DFT results

| crystal | symmetry | system | theory | remark | result | measured |
|---|---|---|---|---|---|---|
| FeNiB2 | Pmn21 | - | DFT (PBEsol) | - | lattice parameter a 3.071 Å; cell parameter along the b axis 5.117 Å; lattice parameter c 3.938 Å; ρ_calc 7.309 g cm⁻³; ⟨d_NN⟩ 1.961 Å; minimum interatomic distance 1.851 Å | - |
| ZnGeN₂ | P2₁/c, No. 14 | (010) face, film 12.7 angstroms in thickness | HSE06@PBE | - | electron affinity χ 3.9 eV | - |
| Cd6SSe5 | Cm | neutral Cd vacancy (site 2 of 6), 24-atom cell | DFT (PBE) | - | average nearest-neighbor outward relaxation at the defect site -0.074 Å; largest displacement of a host atom 0.158 Å | - |
| Mn₂LaGe₂ | I4/mmm, No. 139 | - | DFT (PBE) | - | D(E) averaged from about 0.4 eV below to about 0.4 eV above E_F 0.691 states/eV per atom; spin polarization ratio near the Fermi energy -24.49 %; maximum site-projected spin moment 2.115 μ_B | ordered moment = 3.13 μB (ThCr2Si2-type tetragonal, for Mn, 28 K, powder neutron diffraction) |
| Ga₂In₃AsSb₄ | R3m, No. 160 | (112̄0) face, film 4.5 angstroms in thickness | PET-OMat-S (machine-learned potential) | - | surface energy per unit area 0.3 J m-2 | - |
| Co3Ge2 | P-6m2 | (11-20) surface, 7.9 Å film | DFT (PBE) | - | work function Φ 4.8 eV | - |
| Ni₂CoSi₆ | P3̄m1, No. 164 | (101̄0) face, film 13.2 angstroms in thickness | DFT (PBE) | - | work function Φ 4.8 eV | - |
| AlP | Imm2 | neutral P vacancy, under -1% of biaxial strain in the (110) plane, 32-atom cell, Al-rich | DFT (PBEsol) | - | E_form 2.9 eV | - |
| B2 AlNi | - | (110) face, film 18.2 angstroms in thickness | SevenNet-0 (machine-learned potential) | - | surface energy per unit area 1.1 J m-2 | - |
| HgCdSSe | R3m, No. 160 | neutral S-on-Se antisite defect (S_{Se}), 28 atoms per supercell, pure elements as reference | revPBE+D3(BJ) | doubtful: it includes the strain energy of another functional's geometry | E_form -0.3 eV | - |
| Zn₁₇Lu₂ | R3̄m, No. 166 | Cd-on-Zn substitution (Cd_{Zn}) (10-fold site), 1-in-34 replacement | BLYP | - | D(E) averaged from about 0.4 eV below to about 0.4 eV above E_F 0.232 states/eV per atom | - |
| 2H-SiC | P63mc | (10-10) surface, 10.7 Å film, hydrogen-capped | DFT (r2SCAN) | - | ionization potential 5.1 eV | - |